First-principles data

Measurements on VMoO5 (P4/n) find an ordered moment of 0.41 μB (for V, 2 K, neutron powder diffraction). Within vdW-DF-cx, vanadyl molybdate (P4/n) is found to have a local spin moment on V of 0.48 μB.
In the lab, V3Sn (Pm-3n) shows a volume of 15.39 Å³/atom (diffraction). Within PET-OMATPES (a learned potential that was trained on r2SCAN), at its own relaxed structure and not DFT's, A15 V3Sn (Pm-3n) is found to have a volume per atom of 15.1 Å^3/atom.
Measurements on AuTeI (P21/c) find a volume of 32.36 Å³/atom (diffraction). AuTeI (P2₁/c) was studied in B3LYP (remark: it relaxed far from the starting structure), where its volume per atom equals 62.1 Å^3/atom.
In experiments on CsBr (Pm-3m), the zone-centre TO phonon is 74 cm⁻¹ (CsCl structure, 300 K, inelastic neutron scattering). CsCl-type cesium bromide (Pm3̄m) was studied in HSEsol, where its zone-centre transverse optical phonon frequency equals 69.8 cm-1.
As measured, VPt2 (Immm) has a volume of 14.39 Å³/atom (diffraction). Within r²SCAN, MoPt2-type VPt₂ (Immm) is found to have a volume per atom of 14.6 Å^3/atom.
In experiments on NaV2O5 (Pmmn), the volume is 12.12 Å³/atom (diffraction). Within r2SCAN+U, alpha′-NaV₂O₅ is found to have a volume per atom of 12.2 Å^3/atom.
potassium peroxide (Cmce) was studied in B3LYP, where its theoretical E_g equals 4.27 eV.
Experiment gives NaSc(SeO3)2 (Pnma) a = 12.807, b = 5.465, c = 8.141 Å (298 K, diffraction, on the paper's own axes). Within RPBE, NaSc(SeO₃)₂ (Pnma) is found to have a length of lattice vector a of 13.394 Å, a lattice parameter b of 5.615 Å and a cell length c of 8.496 Å.
In experiments on CuCl2 (C2/m), the ordered moment is 0.5 μB (monoclinic layered, for Cu, 2 K, neutron powder diffraction). Within vdW-DF3-opt2, tolbachite (copper(II) chloride) is found to have a local spin moment on Cu of 0.45 μB.
As measured, ZrI3 (P63/mcm) has a volume of 37.78 Å³/atom (diffraction). Within PBE+D3, ZrI3 (Pmmn) is found to have a volume per atom of 36.6 Å^3/atom.
Within revPBE, anti-NiAs-type chromium monohydride is found to have a polycrystalline shear modulus G of 155 GPa, an E (polycrystalline average) of 382 GPa, an isotropic transverse contraction ratio of 0.234, a single-crystal elastic constant C11 of 419 GPa, a single-crystal elastic constant C12 of 160 GPa and a single-crystal elastic constant C13 of 135 GPa.
In experiments on HgIn2S4 (Fd-3m), the volume is 22.57 Å³/atom (diffraction). mercury indium sulfide (Fd3̄m) was studied in BLYP, where its volume per atom equals 25.7 Å^3/atom.
When FeI2 (P-3m1) is measured, a = 4.04, c = 6.75 Å (CdI2 type). CdI2-type iron(II) iodide was studied in HSE06, where its length of lattice vector a equals 4.083 Å and its cell length c equals 7.540 Å.
TiMn2 (P63/mmc) was studied in RPBE, where its local spin moment on Ti equals 0.13 μB and its local spin moment on Mn equals 0.91 μB.
Within revTPSS, calcite-type cobalt carbonate is found to have a single-crystal elastic constant C33 of 149 GPa, a single-crystal elastic constant C44 of 53.1 GPa and a single-crystal elastic constant C66 of 71.1 GPa.
Tl₄Ta₂S₁₁ (P1̄) was studied in r2SCANh, where its theoretical min. direct gap equals 2.32 eV.
Experimentally, Zn2MoO4(SeO3) (P21) has a volume of 13.87 Å³/atom (293 K, diffraction). Within BLYP, Zn₂MoO₄(SeO₃) (P2₁) (remark: it relaxed far from the starting structure) is found to have a volume per atom of 18.2 Å^3/atom.
Ta₂AlC MAX phase (P6₃/mmc) was studied in r²SCAN, where its single-crystal elastic constant C33 equals 350 GPa, its single-crystal elastic constant C44 equals 162 GPa and its single-crystal elastic constant C66 equals 112 GPa.
Within vdW-DF2, cubic rubidium hexaiodotellurate is found to have a volume per atom of 48.2 Å^3/atom.
As measured, In4Se3 (Pnnm) has a = 12.308 Å (single crystal, single-crystal X-ray diffraction, on the paper's own axes). tetraindium triselenide (Pnnm) was studied in MS2, where its length of lattice vector a equals 12.315 Å, its lattice parameter b equals 15.152 Å and its cell length c equals 4.130 Å.
In the lab, Cu2CdGeS4 (Pmn21) shows a band gap of 2.05 eV (orthorhombic wurtzite-like, quoted from earlier experiment). wurtzite-stannite copper cadmium germanium sulfide (r2SCAN-optimized structure) was studied in r2SCAN with independent particles and HSE06's gap, where absorption reaches 1 per μm, where its theoretical optical band gap energy equals 1.77 eV.
As measured, CsMnBr3 (P63/mmc) has a volume of 32.76 Å³/atom (diffraction). Within revPBE, cesium manganese bromide (P6₃/mmc) is found to have a volume per atom of 38.4 Å^3/atom.
Ba2ZnV2O8 (P21/c) was studied in BEEF-vdW, where its theoretical E_g equals 3.41 eV.
indium(I) iodide (Cmcm) (structure from r2SCAN with the rVV10 vdW correction) was studied in DD-RSH-CAM with spin-orbit coupling, where its theoretical E_g equals 1.40 eV.
Within RPBE, KInS2 (C2/c) is found to have an E_f of -0.93 eV atom⁻¹.
CeMoO₄Cl (Pc) was studied in r2SCAN+rVV10, where its length of lattice vector a equals 9.513 Å, its lattice parameter b equals 5.782 Å, its cell length c equals 7.870 Å and its unit-cell angle β equals 90.04 °.
Within evGW0, wurtzite-derived zinc silicon nitride (r2SCAN-optimized structure) is found to have a theoretical E_g of 5.47 eV.
When NaSi3BO8 (P-1) is measured, the bulk modulus is 69 GPa (reedmergnerite, single crystal, high-pressure X-ray diffraction). Within PET-OMAD, Reuss's bound at 300 K, on a structure that the potential relaxed and DFT didn't, reedmergnerite (NaSi₃BO₈) is found to have a bulk modulus B of 61 GPa.
Measurements on HgGa2Se4 (I-4) find a band gap of 1.95 eV (single crystal, photoelectric measurements). Within r2SCAN+rVV10's gap plus its shift to 300 K, by r2SCAN's harmonic phonons, and in part a learned potential's expansion of a structure that it relaxed and DFT didn't, defect chalcopyrite mercury gallium selenide (structure from r2SCAN with the rVV10 vdW correction) is found to have a theoretical E_g of 1.23 eV.
In experiments on RhPb (P6/mmm), a = 5.678, c = 4.428 Å (diffraction). Within vdW-DF2, RhPb (P6/mmm) is found to have a length of lattice vector a of 5.973 Å and a cell length c of 4.677 Å.
Experiment gives TiNiSn (F-43m) a volume of 17.44 Å³/atom (diffraction). half-Heusler titanium nickel tin was studied in r2SCAN, at 300 K with vibrations, where its volume per atom equals 17.3 Å^3/atom.
When MoI2 (Cmce) is measured, the volume is 34.64 Å³/atom (diffraction). Within AM05, molybdenum diiodide (Cmce) (remark: it relaxed far from the starting structure) is found to have a volume per atom of 40.4 Å^3/atom.